Q: What does HSE06 give for Ag1 As1 Ba1 (space group P6$_{3}$/mmc)?
A: The calculated E$_{g}$^dir is 0.647 eV.

Task: estimate the HSE06 result for La1 Lu1 O3 (space group P3m1).
Answer: calculated E$_{g}$^dir 6.003 eV
As measured, La1 Lu1 O3 (Pnma) has an optical gap of 5.6 eV (at an unstated temperature, on a single crystal).

Q: What does HSE06@PBE give for PbSeO3 (space group P21/m)?
A: The calculated E$_{g}$^dir is 3.904 eV.
Measurements on it find a band gap of 3.17 eV.

Q: What does HSE06 give for a (010) surface slab of Mg1 O3 Zn2 (about 15 Å thick ({110} on the underlying cubic axes), with Cd for the outermost Zn)?
A: The calculated E$_{g}$^dir is 2.305 eV.

Q: What does PBE+D2 give for the (110) surface of Si2N2O (space group Cmc21) (4.7 Å film)?
A: The calculated E$_{g}$^dir is 3.484 eV.

Q: What does PBE give for a (100) slab of C1 O4 Sn1 (space group I$\bar{4}$) (7.3 Å film)?
A: The calculated E$_{g}$^dir is 2.519 eV.

Task: estimate the HSE06@PBE result for SnPtS4 (space group P2/m).
Answer: calculated E$_{g}$^dir 1.661 eV

Task: estimate the PBEsol result for a (001) slab of Hf1 O4 Ti1 (space group P2$_{1}$) (5.1 Å film).
Answer: calculated E$_{g}$^dir 2.908 eV

Q: What does r²SCAN give for Mg1 S1 Se1 Zn1 (space group P3m1)?
A: The calculated E$_{g}$^dir is 2.495 eV.

Q: What does PBEsol give for the (001) surface of Mg2ZnO3 (space group C2/m) (11.3 Å film)?
A: The calculated E$_{g}$^dir is 2.363 eV.

Q: What does HSE06@PBE give for a (110) slab of Mg1 O2 Zn1 (space group P4/mmm) (6.4 Å film)?
A: The calculated E$_{g}$^dir is 4.223 eV.
Experiment gives Mg1 O2 Zn1 (alloy, P63mc) a band gap of 4.5 eV (film).

Task: estimate the HSEsol result for a (10$\bar{1}$0) slab of 4H-ZnS (6.7 Å film).
Answer: calculated E$_{g}$^dir 3.211 eV
When bulk ZnS (4H, P63mc) is measured, the band gap is 3.85 eV.

Task: estimate the r²SCAN result for a (001) slab of O5 Ta1 V1 (space group P2$_{1}$/m) (12.4 Å film).
Answer: calculated E$_{g}$^dir 0.983 eV

Task: estimate the PBE0@PBE result for the (11-20) surface of Al2PSb (space group R3m) (12.4 Å film).
Answer: calculated E$_{g}$^dir 2.337 eV

Task: estimate the PBE result for Al1 Ga1 N2 (space group Pmc2$_{1}$).
Answer: calculated E$_{g}$^dir 2.857 eV

Q: What does PBE0@PBE give for AlNO4 (space group P21)?
A: The calculated E$_{g}$^dir is 8.521 eV.

Task: estimate the PBE0 result for beta-MgCl2 (space group P-3m1).
Answer: calculated E$_{g}$^dir 7.470 eV
Measurements on MgCl2 (R-3m) find a band gap of 9.2 eV.

Task: estimate the HSEsol result for a (11$\bar{2}$0) slab of Al2 C1 S1 (space group R3m) (3.5 Å film).
Answer: calculated E$_{g}$^dir 2.693 eV

Q: What does HSE06+D3(BJ) give for a (010) slab of As1 Ga1 In2 Sb2 (space group Cm) (9.0 Å film)?
A: The calculated E$_{g}$^dir is 1.390 eV.

Task: estimate the HSE06@PBE result for the (11-20) surface of hexagonal Li3P (space group P63/mmc) (4.2 Å film).
Answer: calculated E$_{g}$^dir 1.428 eV

Q: What does PBE give for a (11$\bar{2}$0) slab of Al2 As1 P1 (space group R3m) (3.9 Å film)?
A: The calculated E$_{g}$^dir is 2.245 eV.

Q: What does vdW-DF-cx give for a (11$\bar{2}$0) slab of wurtzite InP (10.4 Å film)?
A: The calculated E$_{g}$^dir is 1.233 eV.
Measurements on InP (P63mc) find a band gap of 1.42 eV (nanostructure, 300 K, photoluminescence).

Q: What does HSE06@PBE give for a (010) slab of β-NaAlO$_{2}$ (7.1 Å film)?
A: The calculated E$_{g}$^dir is 4.639 eV.

Task: estimate the HSEsol result for a sheet of PbSe (space group Cmcm) (4 layers).
Answer: calculated E$_{g}$^dir 1.361 eV
Measurements on bulk PbSe (rocksalt, Fm-3m) find a smallest direct gap of 0.29 eV (300 K, direct).

Q: What does LDA (VWN) give for Mo1 Se1 Te1 (space group P6$_{3}$mc)?
A: The calculated E$_{g}$^dir is 1.292 eV.

Q: What does PBEsol give for a (111) slab of cubic BaCl$_{2}$ (space group Fm$\bar{3}$m) (8.4 Å film)?
A: The calculated E$_{g}$^dir is 5.569 eV.

Q: What does LDA give for a sheet of BiSbSe2Te (space group R-3m) (1 layer)?
A: The calculated E$_{g}$^dir is 1.167 eV.
Measurements on bulk BiSbSe2Te (tetradymite solid solution, R-3m) find a band gap of 0.3 eV (77 K, scanning tunneling spectroscopy).

Q: What does LDA give for a sheet of InS (space group C2/m) (3 layers)?
A: The calculated E$_{g}$^dir is 1.721 eV.
Measurements on bulk InS (β, orthorhombic) find a smallest direct gap of 2.58 eV.

Q: What does LDA give for AlB5N6 (space group Cm)?
A: The calculated E$_{g}$^dir is 2.776 eV.

Task: estimate the RPBE+D3 result for GaS (space group P63mc).
Answer: calculated E$_{g}$^dir 1.867 eV
In experiments on GaS (hexagonal layered, P63/mmc), the smallest direct gap is 3.1 eV.

Q: What does LDA give for a (010) slab of Al1 B1 Ga1 In1 Sb4 (space group Cm) (10.7 Å film)?
A: The calculated E$_{g}$^dir is 0.724 eV.

Task: estimate the HSE06 result for a (100) slab of Ge1 O4 Sn1 (space group P$\bar{4}$2$_{1}$m) (4.7 Å film).
Answer: calculated E$_{g}$^dir 4.154 eV